{"compound": "Ga5AlN6", "space_group": "P3m1", "method": "PBEsol", "calculated smallest direct gap [eV]": 1.989}
{"compound": "PbHgSe2", "system": "sheet, -1.5% biaxial strain in its plane", "method": "HSE03", "calculated smallest direct gap [eV]": 0.986}
{"compound": "HfSiC2", "space_group": "P63mc", "method": "PBEsol", "calculated smallest direct gap [eV]": 0.997}
{"compound": "β-tetraphosphorus pentasulfide", "system": "applied [100]–[010] shear of +1.8%", "method": "PBE0@PBE", "calculated smallest direct gap [eV]": 3.886}
{"compound": "Pb3ZrO5", "space_group": "I4/mcm", "system": "at 6 GPa", "method": "PBE0@PBE", "calculated smallest direct gap [eV]": 3.168}
{"compound": "Hf3Si3N8", "space_group": "P-6, no. 174", "method": "PBE", "calculated smallest direct gap [eV]": 2.223}
{"compound": "La2ScAlO6", "space_group": "R-3, no. 148", "system": "-1.6% isotropic strain within the (0001) plane", "method": "PBEsol", "calculated smallest direct gap [eV]": 4.435}
{"compound": "WMoSe3Te", "space_group": "P3m1, no. 156", "system": "-2.4% axial strain in the [0001] direction", "method": "GW (G0W0 from PBE)", "calculated smallest direct gap [eV]": 1.564}
{"compound": "CsRbIn2BrCl5", "space_group": "Imm2", "system": "on the lattice of CsRbAl2BrCl5", "method": "PBE+D3", "calculated smallest direct gap [eV]": 1.169}
{"compound": "PZT 50/50 (Pb2ZrTiO6)", "space_group": "Amm2, no. 38", "system": "-2.25% isotropic strain within the (001) plane", "method": "PBE", "calculated smallest direct gap [eV]": 2.326}
{"compound": "Sc2Au2O3Se3", "space_group": "C2, no. 5", "system": "+1% axial strain in the [100] direction", "method": "PBE", "remark": "doubtful: the gap is so narrow that the bands may be crossed or inverted", "calculated smallest direct gap [eV]": 0.483}
{"compound": "Ge2SSe", "space_group": "Pmc21", "system": "+3% biaxial strain in the (001) plane", "method": "PBE0@PBE", "calculated smallest direct gap [eV]": 2.443, "experiment": "unstrained Ge2SSe (alloy, Pnma): smallest direct gap = 1.38 eV (polarised absorption and photoreflectance)"}
{"compound": "chalcopyrite magnesium silicon nitride", "space_group": "I-42d, no. 122", "system": "-2.25% axial strain in the [110] direction", "method": "HSE06@PBE", "calculated smallest direct gap [eV]": 5.026, "experiment": "MgSiN2 (Pna21): smallest direct gap = 6.35 eV (film, optical transmittance)"}
{"compound": "defect chalcopyrite mercury gallium selenide", "space_group": "I-4, no. 82", "system": "-0.75% axial strain in the [001] direction", "method": "HSE06@PBE", "calculated smallest direct gap [eV]": 1.803, "experiment": "unstrained HgGa2Se4 (thiogallate, I-4): smallest direct gap = 1.95 eV (300 K, optical)"}
{"compound": "InGa5P6", "space_group": "Cm, no. 8", "method": "HSE06@PBE", "calculated smallest direct gap [eV]": 2.148}
{"compound": "zinc zirconate (ZnZrO3)", "space_group": "R3c, no. 161", "method": "revPBE", "calculated smallest direct gap [eV]": 3.884}